Simulation summary

DFT (LDA) run on Zr2Se in P63/mmc, +1% biaxial strain in the (11-20) plane finished: D(E) averaged from about 0.2 eV below to about 0.2 eV above E_F = 0.531 states/eV per atom, elastic strain energy = 2.885 meV atom⁻¹, mean in-plane stress σ_∥ (positive = tensile) = 2.180 GPa
DFT-PBEsol run on La₂NbAsO₈ in #119 finished: G_Hill = 34.42 GPa, Young's modulus (Voigt–Reuss–Hill average) = 93.89 GPa, maximum phonon frequency at Γ (simulation cell) = 871.7 cm⁻¹, enthalpy of mixing ΔH_mix from the I41/amd end members LaNbO₄ and LaAsO₄ = 0.209 meV atom⁻¹, Poisson's ratio (Hill) = 0.364, longitudinal acoustic velocity (polycrystalline average) = 5.612 km s⁻¹
PET-OMat-S (machine-learned potential) run on FePt₂Hg in #123 finished: softest optical mode frequency at q = 0 (negative if unstable) = 53.73 cm⁻¹
hybrid DFT (HSE06) run on LaTaO₄ in #141, in the unit cell of LaVO₄ finished: softest optical mode frequency at q = 0 (negative if unstable) = -73.14 cm⁻¹
GFN1-xTB (tight binding) run on Ga₂Al₂AsP₂Sb in #35 finished: longitudinal acoustic velocity (polycrystalline average) = 5.140 km s⁻¹, isotropic aggregate V_S = 2.719 km s⁻¹, θ_D from elastic constants = 317.3 K
DFT (r2SCAN) run on HfGeO₄ in #31 (remark: without LO-TO splitting) finished: highest Γ-point phonon frequency = 834 cm⁻¹
B1WC run on CuAl₂PS₂ in #119 finished: theoretical bandgap energy = 2.27 eV
PET-MAD-S 1.6 (machine-learned potential) run on MgZrIrAl in #216 finished: softest optical mode frequency at q = 0 (negative if unstable) = 128.4 cm⁻¹
DFT (LDA) run on BaNb₂F₆ in #162 (remark: doubtful: the gap is so narrow that the bands may be inverted) finished: electron effective mass = 0.19 m₀
HSE06+D3(BJ) run on ZnSb₂Te in #160 finished: atomic volume = 29.4 A^3/atom
hybrid DFT (HSE06) run on Ru3IrNi2 in P3m1 finished: formation energy per atom = 0.14 eV per atom
vdW-DF2 run on Ga₂BNP₂ in #8 finished: atomic volume = 15.4 A^3/atom
DFT (LDA) run on CaPdF₆ in #225 finished: theoretical bandgap energy = 2.03 eV
PET-OMat-S (machine-learned potential) run on rhombohedral KNbO₃ in #160, biaxial ε_∥ = -0.5%, (101̄0) plane finished: atomic volume = 13.7 A^3/atom; vs experimental value: unstrained KNbO3 (P4mm): volume 12.98 Å³/atom (diffraction)
r2SCAN+D3(BJ)-ATM run on Cs₂TlTaSe₄ in #121 finished: softest optical mode frequency at q = 0 (negative if unstable) = 29.33 cm⁻¹, direction-averaged optical dielectric constant = 4.544, direction-averaged n(0) = 2.132, refractive index difference n_e − n_o = 0.359
DFT (LDA) run on GeO2 in Pna21, +0.5% uniaxial strain along [100] finished: theoretical minimum direct band gap = 4.025 eV; vs experimental value: unstrained GeO2 (rutile, P42/mnm): band gap 4.6 eV (single crystal, spectroscopic ellipsometry)